{"compound": "CuBaSO", "space_group": "Pmmm, #47", "system": "+1.5% [001] uniaxial strain", "method": "MACE-MPA-0 (machine-learned potential)", "volume [Å³ per atom]": 20.7}
{"compound": "InAl5NP3As2", "space_group": "Pm, #6", "method": "SOGGA11", "volume [Å³ per atom]": 20.0}
{"compound": "Cr4W", "space_group": "I4/m, #87", "method": "MACE-MPA-0 (machine-learned potential)", "volume [Å³ per atom]": 12.8}
{"compound": "hcp Mg", "space_group": "P63/mmc", "system": "+1% biaxial strain in the (0001) plane", "method": "LDA", "remark": "doubtful: the k-mesh, or the interpolation on it, may be too coarse", "volume [Å³ per atom]": 22.0, "measured": "unstrained Mg (P63/mmc): volume 23.79 Å³/atom (diffraction)"}
{"compound": "Bi2SeO6", "space_group": "Ccce, #68", "method": "MACE-MPA-0 (machine-learned potential)", "volume [Å³ per atom]": 14.4}
{"compound": "C6H16O4P2", "space_group": "P-1", "system": "at 8 GPa", "method": "r2SCAN+D3(BJ)", "remark": "doubtful: the cell isn't fully relaxed", "volume [Å³ per atom]": 6.7, "measured": "C6H16O4P2 (P-1) at ambient pressure: volume 9.21 Å³/atom (294 K, diffraction)"}
{"compound": "CuSc3O", "space_group": "Cmcm, #63", "method": "r2SCAN", "volume [Å³ per atom]": 16.2}
{"compound": "C6Al2Cl10N2S4", "space_group": "P-1", "system": "at 6 GPa", "method": "PET-MAD-S 1.6+D3(BJ) (machine-learned potential)", "volume [Å³ per atom]": 17.2, "measured": "C6Al2Cl10N2S4 (P-1) at ambient pressure: volume 22.63 Å³/atom (293 K, diffraction)"}
{"compound": "ordered Zn0.5Cd0.5S0.25Se0.25Te0.5", "space_group": "Amm2, #38", "system": "(001) biaxial strain, ε = -0.8%", "method": "MACE-MPA-0+D3(BJ) (machine-learned potential)", "volume [Å³ per atom]": 27.4}
{"compound": "Hf3GeSn2", "space_group": "P3m1, #156", "method": "PBEsol", "volume [Å³ per atom]": 27.1}
{"compound": "TlHg2LiTe4", "space_group": "P1, #1", "method": "PBEsol", "volume [Å³ per atom]": 33.9}
{"compound": "Pb4SnCGe4", "space_group": "I-4m2, #119", "method": "PBEsol", "volume [Å³ per atom]": 28.1}
{"compound": "wurtzite-stannite CZGSe", "method": "r2SCAN", "volume [Å³ per atom]": 21.8, "measured": "Cu2ZnGeSe4 (I-42m): volume 21.73 Å³/atom (diffraction)"}
{"compound": "VBiCl6", "space_group": "R-3, #148", "system": "-2% [0001] uniaxial strain", "method": "PBEsol", "volume [Å³ per atom]": 24.0}
{"compound": "W2TaS4Se2", "space_group": "P3m1, #156", "method": "r2SCAN+D3(BJ)", "volume [Å³ per atom]": 19.8}
{"compound": "FeMnGe", "space_group": "Pmmn, #59", "system": "(001) biaxial strain, ε = +0.8%", "method": "MACE-MPA-0 (machine-learned potential)", "volume [Å³ per atom]": 13.5}